Calculated properties

[r²SCAN+U] CoNbCl6 (C2): density = 2.95 g/cm³
[HSE06 hybrid DFT] SbBr3 (Pnma): theoretical least direct gap = 3.97 eV
[r2SCAN meta-GGA] TiMn4Co10Ge5 (I4/m): formation energy = -0.32 eV/atom
[HSE06 hybrid DFT] Tl2BeF4 (thallium tetrafluoroberyllate) (P-3m1): theoretical band gap = 5.04 eV
[r2SCAN meta-GGA] NaLiBa2 (Pm-3m): formation energy = 0.01 eV/atom
[r2SCAN meta-GGA] Zr3Co9CuSi6 (P6/mmm), no spin: formation energy = -0.47 eV/atom
[r²SCAN+U] NiMnFeF6 (P312): theoretical least direct gap = 3.27 eV
[r2SCAN meta-GGA] PdIrF6 (R-3): bulk modulus = 38 GPa
[RPBE against the same mixture] LaWO3N (Cc), compare: mixture: energy in RPBE above the mixture of its competing phases = 9 meV per atom
[r2SCAN meta-GGA] ordered ZnSn0.5Ge0.5N2 (I-42m): formation energy = -0.19 eV/atom
[r²SCAN+U] Sr2Fe2O5 (Pnma): volume = 13.6 Å³/atom [experimental value: Sr2Fe2O5 (Ima2): volume = 13.57 Å³/atom (diffraction)]
[r2SCAN meta-GGA] Cs6Tl2Pb7 (P1): magnetic moment = 0.00 μB/atom
[GGA-PBE] Rb2CoS2 (Ibam): theoretical least direct gap = 0.66 eV
[r2SCAN meta-GGA] Pa2CuSn6 (Fm-3m): formation energy = -0.03 eV/atom
[GGA-PBE] Mg2IrH7 (Fm-3m): density = 5.53 g/cm³, energy above competing phases = 112 meV/atom, cohesive energy = 2.79 eV/atom
[r2SCAN meta-GGA] BeCO3 (P42/mbc): magnetic moment = 0.00 μB/atom
[r2SCAN meta-GGA] Zr2CuSb3 (P-4m2): bulk modulus = 98 GPa
[r2SCAN meta-GGA] Y3MnNi8 (R-3m): energy above competing phases = 44 meV/atom, states at Fermi level = 0.84 per eV per atom
[r²SCAN+U] NaMoF6 (C2/m) (remark: the magnetic order is undecided): largest atomic moment = 0.53 μB, magnetisation = 0.09 T, lead of parallel spins over the best other order = 0.0 meV per magnetic atom
[HSEsol] ordered LiIn0.5Al0.5Te2 (I-4): formation energy = -0.79 eV/atom
[HSE06 hybrid DFT] KHfReO6 (Ima2): theoretical least direct gap = 3.51 eV
[HSE06 hybrid DFT] BeCr2S4 (Pnma): formation energy = -1.09 eV/atom
[r2SCAN meta-GGA] Fe2Ir (P-3m1): largest atomic moment = 3.21 μB, magnetisation = 2.09 T, size of the spin polarisation at Fermi level = 35 %, lead of parallel spins over the best other order = 98 meV per magnetic atom
[r2SCAN meta-GGA] Sr6Sn2OF (Fm-3m): shear modulus = 26 GPa, Young's modulus = 64 GPa